{"formula": "CoPtSi4 (cobalt platinum silicide)", "sg": "P4/mmm", "case": "pressure: 6 GPa", "xc": "PBEsol", "V/N [Å³/atom]": 14}
{"formula": "Ca2MgN2", "sg": "Cc", "xc": "r²SCAN", "V/N [Å³/atom]": 16}
{"formula": "face-centered cubic platinum", "case": "under biaxial strain of +1% in the (110) plane", "xc": "r²SCAN", "V/N [Å³/atom]": 15, "expt.": "unstrained Pt (Fm-3m): volume = 15.09 Å³/atom (diffraction)"}
{"formula": "Sc-Ag-Zn compound ScAgZn2", "sg": "Fm-3m", "xc": "PBEsol", "V/N [Å³/atom]": 16}
{"formula": "Gd2S3-type Sc2O3", "sg": "Pnma", "xc": "r²SCAN", "V/N [Å³/atom]": 10, "expt.": "Sc2O3 (Ia-3): volume = 11.80 Å³/atom (diffraction)"}
{"formula": "Br1 Cu1 O2 Sr2", "sg": "R-3m", "xc": "PBEsol", "V/N [Å³/atom]": 22, "expt.": "volume = 22.21 Å³/atom (diffraction)"}
{"formula": "Ni1 P2 Si1", "sg": "P-4m2", "xc": "PBEsol", "V/N [Å³/atom]": 16}
{"formula": "orthorhombic NiGe", "sg": "Pnma", "case": "+1% uniaxial strain along [001]", "xc": "LDA", "V/N [Å³/atom]": 13, "expt.": "unstrained NiGe (Pnma): volume = 13.40 Å³/atom (diffraction)"}
{"formula": "Pt-Ni-Ag-Al compound PtNiAgAl3", "sg": "P4mm", "xc": "r2SCAN-L", "V/N [Å³/atom]": 14}
{"formula": "Ba-Pd-Cu-Ga compound BaPdCuGa", "sg": "R3m", "case": "under biaxial strain of +3% in the (0001) plane", "xc": "r2SCAN+SOC", "V/N [Å³/atom]": 24}
{"formula": "InBiO4 (indium bismuth oxide)", "sg": "P2/c", "case": "under biaxial strain of -1.5% in the (001) plane", "xc": "LDA", "V/N [Å³/atom]": 13}
{"formula": "Al1 As2 B1", "sg": "R3m", "case": "pressure: 15 GPa", "xc": "PBEsol", "V/N [Å³/atom]": 16}
{"formula": "Cd3Sn3S2Se4", "sg": "P-3m1", "xc": "PET-OMat-S (machine-learned potential)", "V/N [Å³/atom]": 25}
{"formula": "Hg3S2Se", "sg": "R3m", "xc": "PBEsol", "V/N [Å³/atom]": 26}
{"formula": "SrTaNO2", "sg": "P4mm", "xc": "SCAN", "V/N [Å³/atom]": 13}
{"formula": "Mg-Ta-Pt compound MgTaPt2", "sg": "P4/mmm", "xc": "r²SCAN", "V/N [Å³/atom]": 16}
{"formula": "ordered CaAuAs0.25P0.75", "sg": "Imm2", "xc": "PET-OMat-S (machine-learned potential)", "V/N [Å³/atom]": 22}
{"formula": "kesterite CZTSe", "sg": "I-4", "xc": "vdW-DF3-opt1", "V/N [Å³/atom]": 23, "expt.": "Cu2ZnSnSe4 (I-42m): volume = 22.93 Å³/atom (diffraction)"}
{"formula": "N1 Nb3 P3 Ta1", "sg": "Cm", "xc": "r²SCAN", "V/N [Å³/atom]": 15}
{"formula": "sodium fluoride", "sg": "I4/mmm", "xc": "vdW-DF2", "V/N [Å³/atom]": 16, "expt.": "NaF (Fm-3m): volume = 12.49 Å³/atom (341 K, diffraction)"}
{"formula": "ordered SrAgP0.5As0.5", "sg": "P-6m2", "case": "pressure: 3 GPa", "xc": "r2SCAN0", "V/N [Å³/atom]": 23}
{"formula": "lithium orthovanadate", "sg": "C2/m", "xc": "PBEsol", "V/N [Å³/atom]": 8, "expt.": "Li3VO4 (Pmn21): volume = 10.65 Å³/atom (diffraction)"}
{"formula": "SeS", "sg": "P1", "case": "-1.5% biaxial strain in the (010) plane", "xc": "rVV10", "remark": "doubtful: it relaxed to a cell whose proportions differ from the given one's by over 8%", "V/N [Å³/atom]": 25}
{"formula": "ordered Hf0.5Zr0.5V5", "sg": "C2/m", "case": "under biaxial strain of -1.6% in the (001) plane", "xc": "HSE06", "V/N [Å³/atom]": 15}